Q: What does PBEsol give for Ti3CO8 (P1)?
A: The hole effective mass mh* harmonically averaged over directions is 3.284 m_e.

Task: estimate the HSE06+D3(BJ) result for RuNO₂F₆ (Cmmm, orthorhombic) (remark: doubtful).
Answer: hole effective mass mh* harmonically averaged over directions 5.422 m_e

Task: estimate the r2SCAN result for MgNi2Al (P4/mmm).
Answer: heat of formation -0.40 eV per atom

Q: What does PBEsol give for V₂AgCu (P4mm, tetragonal)?
A: The B0 is 164 GPa.

Q: What does PBEsol give for YSc₂InN (P4/mmm, tetragonal)?
A: The stiffness matrix element C33 is 229.6 GPa, the stiffness matrix element C44 is 71.38 GPa, the ν (Hill average) is 0.200, the longitudinal sound velocity vl (polycrystalline) is 6.244 km s⁻¹, the aggregate shear-wave velocity VS is 3.823 km s⁻¹ and the Debye temperature (elastic) is 473.2 K.

Task: estimate the TASK result for AgNa₂BiBr₆ (R3, rhombohedral) (on the lattice of KNa2BiBr6).
Answer: calculated band gap 3.24 eV

Task: estimate the HSE06+D3(BJ) result for ZrSnS₂Te₂ (P3m1, trigonal) (+0.75% uniaxial strain along [11-20]).
Answer: average DOS within approximately ±0.2 eV of the Fermi level 0.086 states/eV per atom, E_strained − E_unstrained 0.299 meV/atom and tension-positive uniaxial stress 0.538 GPa

Task: estimate the PET-MAD-S 1.6 (machine-learned potential) result for Zn₄S₂SeTe (I4̄, tetragonal) (remark: without LO-TO splitting).
Answer: top zone-centre optical mode 300 1/cm

Q: What does BEEF-vdW give for Mg2CdSnTe4 (P2/m)?
A: The cell volume per atom is 29.6 A^3/atom.

Q: What does PBEsol+D3 give for Al₃P₂As (P3m1, trigonal) (-0.75% uniaxial strain along [1-100])?
A: The calculated direct band gap is 2.347 eV.

Task: estimate the HISS+SOC result for Ti₂SnS₅Te (P1, triclinic).
Answer: calculated band gap 0.70 eV

Task: estimate the QSGW result for ZnAl₂SiO₆ (R3, rhombohedral).
Answer: calculated band gap 8.66 eV

Task: estimate the r2SCAN result for GdLaON (P2/m, monoclinic).
Answer: magnetic moment per atom 1.74 Bohr magnetons per atom

Task: estimate the r2SCAN+rVV10+SOC result for BaIr2Ni (R-3m).
Answer: cell volume per atom 22.7 A^3/atom

Q: What does r2SCAN give for Co (Pm-3n)?
A: The density ρ is 8.960 g/cc, the mean nearest-neighbour distance is 2.284 Å, the a-axis lattice constant is 4.437 Å and the mean distance between the Co site and its first-shell neighbors is 2.557 Å.
When Co (P63/mmc) is measured, the density is 8.7 g/cm³ (cast).

Q: What does LDA give for YScInN3 (I4mm) (+0.8% biaxial strain in the (001) plane)?
A: The cell volume per atom is 12.7 A^3/atom.

Task: estimate the PBEsol result for Ti2Pd3 (C2/m).
Answer: cell volume per atom 14.9 A^3/atom
Measurements on Ti2Pd3 (Cmcm) find a volume of 15.33 Å³/atom (diffraction).

Task: estimate the PET-MAD-S 1.6 (machine-learned potential) result for In₃Ga₃Sb₂As₂P₂ (Cm, monoclinic).
Answer: B0 57 GPa

Task: estimate the PET-OMat-S (machine-learned potential) result for Fe2Rh (Fd-3m).
Answer: lowest zone-centre optic mode frequency (negative when imaginary) 138.0 1/cm

Task: estimate the PBEsol result for MgCdZn₂Te₄ (R3m, rhombohedral).
Answer: lowest zone-centre optic mode frequency (negative when imaginary) 26.36 1/cm

Q: What does SCAN give for delta-Ni2Al3 (P-3m1)?
A: The heat of formation is -0.72 eV per atom.
Experimentally, it has a formation enthalpy of -282.42 kJ/mol (298 K).

Task: estimate the HLE17 result for Zr₂Pt₂GeSi (R3m, rhombohedral).
Answer: CBM effective mass 1.04 m_e

Q: What does evGW0@r2SCAN give for Cs₂BiOF₅ (I4mm, tetragonal)?
A: The calculated band gap is 5.61 eV.

Q: What does r2SCAN+rVV10 give for LaIrPt (Imma, orthorhombic)?
A: The cell volume per atom is 19.2 A^3/atom.

Task: estimate the PBEsol result for Pb3MgS4 (Amm2).
Answer: heat of formation -0.69 eV per atom

Task: estimate the LDA result for In3GaP3As (Pm) (at 4 GPa).
Answer: cell volume per atom 23.0 A^3/atom

Q: What does HSE06 give for BaB₂SnO₆ (R3̄, rhombohedral) (-1.5% biaxial strain in the (0001) plane, other dimensions held)?
A: The calculated band gap is 5.93 eV.

Task: estimate the optB88-vdW result for LuMoO₄F (P1̄, triclinic).
Answer: cell volume per atom 15.6 A^3/atom

Q: What does r2SCAN give for PtAu (P6₃/mmc, hexagonal)?
A: The ρab (phonon-limited, 300 K) is 5.839 micro-ohm cm, the phonon contribution to the c-axis resistivity at 300 K is 5.546 micro-ohm cm, the λep is 0.260 and the mean free path le of conduction electrons at 300 K is 17.46 nm.
In the lab, Au0.5Pt0.5 (alloy) shows a resistivity of 43.5 μΩ cm (quenched single-phase solid solution, approximate maximum near 50% Au).

Task: estimate the PBEsol result for TiAgCo₄ (F4̄3m, cubic) (remark: doubtful).
Answer: cell volume per atom 12.2 A^3/atom

Q: What does r2SCAN+D3(BJ) give for HfPt2Se5Te (P3m1) (-0.8% biaxial strain in the (0001) plane)?
A: The calculated direct band gap is 0.926 eV.

Task: estimate the PBEsol result for InGaZnO4 (R3m) (+2% biaxial strain in the (0001) plane).
Answer: E_strained − E_unstrained 6.994 meV/atom and average in-plane normal stress (+ tensile, − compressive) 4.795 GPa